First-principles data

CuGe4Se3Te2 (I4mm) (pressure: 2 GPa) was studied in PET-OMat-S (machine-learned potential), where its mean atomic volume equals 23 Å^3/atom.
Within mTASK, Mg2B3 (C2/m) is found to have a density of states within about 0.2 eV of the Fermi energy of 0.338 states/eV per atom.
Sn2Te2Se (Cmc21) (-2.25% uniaxial strain along [100], other dimensions held) was studied in DFT (PBEsol), where its mean nearest-neighbour distance equals 2.903 Å, its shortest Se–neighbor distance in the first coordination shell equals 2.780 Å and its d_max from Se to its first coordination shell equals 2.992 Å.
Within WC, chalcopyrite MgSiN2 (I-42d) (+2.4% equibiaxial strain in (001)) is found to have an effective mass of electrons of 0.43 m0.
Within DFT (r2SCAN), HfZrPtCo (F-43m) is found to have a density of 12.41 g/cc, a mean nearest-neighbour distance of 2.834 Å, a unit cell dimension a of 6.545 Å and a ⟨d_NN⟩ (Pt site, 8-fold coordination) of 2.834 Å.
C10H6Se2 (P-1) (pressure: 1 GPa) was studied in rVV10, where its mean atomic volume equals 11 Å^3/atom. Experiment gives C10H6Se2 (P-1) at ambient pressure a volume of 12.25 Å³/atom (298 K, diffraction).
Within r2SCAN+D3(BJ), V2TeSe6 (P-31m) (with the lattice vectors of Sn2TeSe6) is found to have a density of states within about 0.2 eV of the Fermi energy of 0.798 states/eV per atom, a spin polarization ratio near the Fermi energy of 69.44 % and a highest spin moment of any atom of 1.605 μ_B.
Within r2SCAN+D3(BJ)+SOC, NbV5C3 (P31m) is found to have a mean atomic volume of 11 Å^3/atom.